Computed values

With LAK, we obtain for MnN₂Se₂ [P-3m1] a density of electronic states g(E) within roughly 0.2 eV on either side of the Fermi level of 0.128 states/eV per atom, a spin polarisation in the vicinity of the Fermi level of 98.61 % and a largest single-site spin moment (m_max) of 3.429 Bohr magnetons.

With LDA, we obtain for Ti5Te4 [I4/m] (at 1.5 GPa) an atomic volume of 20 Å³/atom. In experiments on Ti5Te4 (I4/m) at ambient pressure, the volume is 21.65 Å³/atom (diffraction).

Calculations on Ru₆CoSi₇ [P4/mmm] with MACE-MPA-0 (machine-learned potential) (remark: without LO-TO splitting) yield a highest phonon wavenumber at q = 0 (without LO–TO splitting) of 413 cm-1.

With PBEsol, we obtain for NbNi₇ [Fm-3m] an average nearest-neighbor distance of 2.510 angstrom, a lattice parameter along the a axis of 7.100 angstrom and an average distance from the Ni site to its 12 nearest neighbors of 2.510 angstrom.

Calculations on ordered Al₀.₅Ga₀.₅N [P3m1] with r²SCAN yield an atomic volume of 11 Å³/atom.

Calculations on YCu₂Al₃ [P6/mmm] with r²SCAN yield an atomic volume of 16 Å³/atom.

With HSE06, we obtain for Sr3In2O6 [I4/mmm] a calculated energy gap of 2.2 eV.

Calculations on Y8C2BiPb3 [Amm2] (-0.8% biaxial strain in the (001) plane) with r²SCAN yield a calculated energy gap of 0.0 eV.

Calculations on SrGaAlS₄ [P4/nbm] with HSE06 yield a calculated energy gap of 3.7 eV.

Calculations on V₂CoSn [Immm] with r²SCAN yield a theoretical density of 8.316 g/cc, an average nearest-neighbor distance of 2.589 angstrom, a lattice parameter along the a axis of 3.250 angstrom, a b of 4.023 angstrom, a lattice constant c of 8.538 angstrom and an average distance from the Sn site to its 14 nearest neighbors of 2.810 angstrom.

With EAM (force field), we obtain for Fe4CoAl2 [R-3m] a GH of 65.58 GPa, a Hill Young's modulus EH of 169.6 GPa, a second-order elastic constant C11 of 249.3 GPa, a second-order elastic constant C12 of 96.12 GPa, a second-order elastic constant C13 of 74.15 GPa and a second-order elastic constant C33 of 244.2 GPa.

With PBEsol, we obtain for TaV5C4 [P4/m] a density of electronic states g(E) within roughly 0.2 eV on either side of the Fermi level of 0.526 states/eV per atom, a GH of 166.6 GPa, a Hill Young's modulus EH of 422.3 GPa, a second-order elastic constant C11 of 545.1 GPa, a second-order elastic constant C12 of 187.7 GPa and a second-order elastic constant C13 of 190.1 GPa.

With r²SCAN, we obtain for Au₇AgCuSn₃ [Imm2] (under uniaxial strain of -1.2% in the [010] direction) an atomic volume of 18 Å³/atom.

Calculations on Ta₃WB₃ [R3m] (under uniaxial strain of +0.75% in the [0001] direction) with PBEsol yield an atomic volume of 13 Å³/atom.

With PET-OMat-S (machine-learned potential), we obtain for NbAu [P4/mmm] (remark: without LO-TO splitting) a highest phonon wavenumber at q = 0 (without LO–TO splitting) of 176 cm-1.

With WC, we obtain for V₂Pt₃Zn [P4/mmm] ((110) plane strained biaxially by -1.6%) a density of electronic states g(E) within roughly 0.2 eV on either side of the Fermi level of 0.616 states/eV per atom.

Calculations on InBiSb₂S₃Te₃ [Pm] with rev-vdW-DF2 yield an atomic volume of 29 Å³/atom.

Calculations on Ti₆NiAl [Pm-3] ((001) plane strained biaxially by -1%) with r²SCAN yield a density of electronic states g(E) within roughly 0.2 eV on either side of the Fermi level of 1.250 states/eV per atom, a strain energy per atom of 2.096 meV atom⁻¹ and a mean in-plane stress σ∥ (positive = tensile) of -2.186 GPa.

With rSCAN, we obtain for V₃Mo₃Sb₂ [R32] (remark: doubtful: it includes the strain energy of another functional's geometry) a formation energy of -0.2 eV atom⁻¹.

With PBEsol, we obtain for TaMoCo₅Cu [P4/mmm] a lowest zone-center optical phonon frequency (negative if imaginary) of 141.0 cm-1.

Calculations on W₅Sb₄ [I4/m] with TASK yield a density of electronic states g(E) within roughly 0.2 eV on either side of the Fermi level of 0.563 states/eV per atom.

Calculations on K2SnHfSe4 [Cmmm] (P2/m order with 62% unlike pairs) with RPA@r2SCAN yield an E − E(P2/m order, 46% unlike pairs) of 276.7 meV atom⁻¹.

With PBEsol, we obtain for SrTiH₄ [R-3m] (at 4 GPa) a lowest zone-center optical phonon frequency (negative if imaginary) of 127.8 cm-1.

With PBEsol+DMFT, we obtain for MnCoPd₂Ni₂ [P2/m] (under uniaxial strain of -1.5% in the [010] direction) a max. long-lived d moment (PM state) of 3.603 Bohr magnetons and a maximum instantaneous local moment of a d shell of 3.752 Bohr magnetons.